monoclinic AuAlS2 (space group No. 13)
functional: optPBE-vdW
remark: doubtful: it includes the strain energy of another functional's geometry
ΔE_f: -0.82 eV atom⁻¹

monoclinic Cd2Hg2SeTe3 (space group No. 6)
functional: DFT (LDA)
remark: doubtful: it includes the strain energy of another functional's geometry
ΔE_f: -0.24 eV atom⁻¹

θ-CuGa2 (space group P4/mmm)
functional: DFT-r2SCAN
ΔE_f: -0.08 eV atom⁻¹

trigonal Fr2KCl3 (space group No. 164)
functional: PET-MAD-S 1.6 (machine-learned potential)
ΔE_f: -2.14 eV atom⁻¹

orthorhombic WSnS4 (space group No. 59)
functional: r²SCAN+rVV10
ΔE_f: -0.44 eV atom⁻¹

monoclinic La2ZnGa2 (space group No. 12)
functional: r²SCAN+SOC
remark: doubtful: it includes the strain energy of another functional's geometry
ΔE_f: -0.64 eV atom⁻¹

trigonal HfZrSbAs (space group No. 164)
functional: vdW-DF3-opt1
remark: doubtful: it includes the strain energy of another functional's geometry
ΔE_f: -0.96 eV atom⁻¹

monoclinic bismuth oxyselenide (Bi2O2Se) (space group No. 15)
functional: DFT-r2SCAN
ΔE_f: -0.94 eV atom⁻¹
experiment: Bi2O2Se (I4/mmm): formation enthalpy = -438 kJ/mol (give or take 0.035, at 298 K, from decomposition pressures)